| formula | space group | system | measured | theory | remark | result |
|---|---|---|---|---|---|---|
| MgO3Si | R3c | -2.4% (0001) biaxial strain | - | rigid-ion Morse (force field) | - | strain-induced change in total energy 18.17 meV atom⁻¹; half-trace of the in-plane stress tensor (compression negative) -14.10 GPa |
| C8Hf4W3Zr | Cm | - | - | DFT (PBEsol) | - | E_f -0.6 eV atom⁻¹ |
| AlBr4Cu | Cmmm | - | - | PBE+D3(BJ) | doubtful | hole conductivity effective mass (directional harmonic mean) 1.361 mₑ |
| Ba2CaTeO6 | Fm-3m | - | density 6.04 g/cm³ (perovskite-type, X-ray density), a = 8.354 Å (cubic double perovskite (elpasolite type), single crystal, 293 K, single-crystal X-ray diffraction) | DFT (PBEsol) | - | ρ_calc 6.039 g/cm^3; mean nearest-neighbour (NN) spacing 2.178 Å; unit-cell edge length a 8.397 Å; mean Ca-site bond distance (CN = 6) 2.259 Å |
| FeMg3O8Si2 | Pmc2_1 | (001) plane strained biaxially by +2%, remaining dimensions unchanged | - | DFT (r2SCAN) | - | magnetization M 0.3 μB/atom |
| Sc2InAl2N5 | Immm | -1.5% uniaxial strain along [100] | - | DFT (r2SCAN) | - | computed minimum direct band gap 1.898 eV |
| GeSi3 | Imm2 | +0.5% biaxial strain in the (010) plane | - | PBE0@PBE | - | computed Eg 1.5 eV |
| Hf2NbO8Zr | Pmm2 | - | - | DFT (PBE) | - | ρ_calc 8.281 g/cm^3; mean nearest-neighbour (NN) spacing 2.061 Å; unit-cell edge length a 3.591 Å; cell parameter along the b axis 3.592 Å; c 10.40 Å; mean Nb-site bond distance (CN = 4) 2.044 Å |
| SSeZr | - | two-dimensional structure | - | hybrid DFT (HSE06) | doubtful | electron affinity χ 4.9 eV |
| ZnAl2 | P-3m1 | - | - | DFT (PBEsol) | - | ρ_calc 4.239 g/cm^3; mean nearest-neighbour (NN) spacing 2.744 Å; unit-cell edge length a 2.834 Å; c 13.45 Å; mean Zn-site bond distance (CN = 12) 2.768 Å |
| PbSe2Zn | P-6m2 | - | - | DFT (PBEsol) | doubtful: the gap is so narrow that the bands may be inverted | hole conductivity effective mass (directional harmonic mean) 0.988 mₑ |
| GaY2BN4 | Pmm2 | - | - | rev-vdW-DF2 | - | V/N 13 Å3/atom |